First-principles data

## Sr2Ba2IrRhO8 [#38]
PBEsol results
formation energy from the elements: -2.03 eV per atom

## GaAl2As3, (100) thin film, about 8 Å thick ({110} on the underlying cubic axes), with P for the outermost As
r2SCAN results
E_vac − E_VBM: 5.68 eV

## ScAl5N6 [#8]
PBE results
computed largest E_g near the Fermi energy: 3.980 eV
computed HOMO-LUMO energy gap ΔE_HL: 3.980 eV

## Ti4NbN5 [I4/m]
r2SCAN results
mean density of states in a window of roughly ±0.2 eV centred on E_F: 0.377 states/eV per atom

## Cd2Zn2TeSe3 [#160]
PET-OMAD-S (machine-learned potential) results
formation energy from the elements: -0.54 eV per atom

## alpha-SnSe [Pnma], sheet, 4 layers
optB88-vdW results
electron affinity χ: 3.88 eV
observed: SnSe (orthorhombic (GeS-type, Pnma)): electron affinity = 4.03 eV ((100) face, photoemission plus optical absorption)

## fcc lithium metal
LDA results
ν_H: 0.323
observed: Li (Im-3m): Poisson's ratio = 0.381 (acoustic pulse-echo)

## MoSeTe [#160], two-dimensional crystal, 2 layers
HSE06@PBE results
remark: doubtful
E_vac − E_VBM: 4.27 eV

## Mg2CdZn3O6 [#146]
vdW-DF2 results
harmonic average of the effective mass of holes over crystal directions: 0.679 m0
G_Hill: 39.27 GPa
E_Hill: 104.8 GPa
frequency of the highest optical mode at Γ in the computed cell: 546.7 1/cm
ν_H: 0.335
speed of sound (longitudinal, polycrystalline): 5.863 km/s

## Pb2SSe [#59]
PBEsol results
computed largest E_g near the Fermi energy: 0.309 eV
computed HOMO-LUMO energy gap ΔE_HL: 0.309 eV
observed: PbS0.5Se0.5 (alloy, Fm-3m): band gap = 0.33 eV (300 K)

## 1T-SnSSe, two-dimensional crystal, 2 layers
LDA results
computed electronic band gap: 0.69 eV
observed: SnSSe (alloy, P-3m1): band gap = 1.59 eV (nanostructure, diffuse reflectance)

## CsVBr3 [#194]
PBEsol results
remark: not the ground state
maximum site-projected spin moment: 2.472 μ_B
observed: ordered moment = 1.87 μB (CsNiCl3 type, for V, neutron diffraction)